First-principles data

Cl₂IMg₃N (#6) was studied in r2SCAN+rVV10, where its density ρ equals 2.915 g/cm3, its mean nearest-neighbour distance equals 2.225 Å, its unit-cell parameter a equals 6.465 Å, its b lattice parameter equals 3.744 Å, its c equals 6.703 Å and its angle β between the conventional lattice vectors a and c equals 91.97 degrees.
Within MACE-MPA-0 (machine-learned potential), ordered In₂Si₀.₅Ge₁.₅O₇ (#166) is found to have a bulk modulus of 195 GPa.
RhCu4Al5 (P4/mmm) was studied in PBEsol+DMFT, where its highest long-lived on-site d-electron moment in the paramagnetic (PM) phase equals 0.048 μB, its largest equal-time local magnetic moment of any d shell equals 1.079 μB and its effective mass enhancement equals 1.023.
Te (#148) (pressurized to 1 GPa) was studied in LDA, where its lowest optical-branch frequency at the BZ center (negative for an imaginary mode) equals 66.45 cm⁻¹.
Ca5MgSSe5 (Cm) was studied in N12, where its heat of formation equals -1.72 eV per atom.
BaSrAuAs (F-43m) was studied in LDA, where its hole conductivity effective mass (directional harmonic mean) equals 0.215 m0.
As₂HgSn (#122) was studied in LDA, where its calculated E_g equals 0.00 eV.
AlCTi₃ (#221) was studied in PET-MAD-S 1.6 (machine-learned potential) (remark: without LO-TO splitting), where its top zone-centre optical mode equals 670 cm⁻¹.
TiPt (Cmcm) was studied in r²SCAN (remark: doubtful: it relaxed to a cell whose proportions differ from the given one's by over 8%), where its atomic volume equals 16.1 Å^3/atom. Experiment gives TiPt (Pm-3m) a volume of 16.26 Å³/atom (diffraction).
ordered Mg₀.₅Cd₀.₅S₀.₅Se₀.₅ (#160) ((0001) biaxial strain, ε = -1.5%) was studied in GGA-PBEsol (remark: without LO-TO splitting), where its top zone-centre optical mode equals 323 cm⁻¹.
Within r²SCAN, AlCuMo₂ (#123) (with the lattice vectors of Ti₂CuAl) is found to have a near-Fermi-level density of states (DOS, window half-width ≈ 0.2 eV) of 0.493 states/eV per atom, an avg. Fermi velocity v_F of 5.192 10⁵ m/s, a direction-averaged Drude plasma frequency of 5.615 eV, an intraband plasma frequency ω_p (E ∥ ab) of 6.236 eV, a Drude plasma frequency for light polarized along c of 4.101 eV and a ⟨ρλ⟩ (orientational average) of 9.962 10⁻¹⁶ Ω m².
Within r²SCAN, AgBi₃Se₆ (#2) (remark: without LO-TO splitting) is found to have a top zone-centre optical mode of 228 cm⁻¹.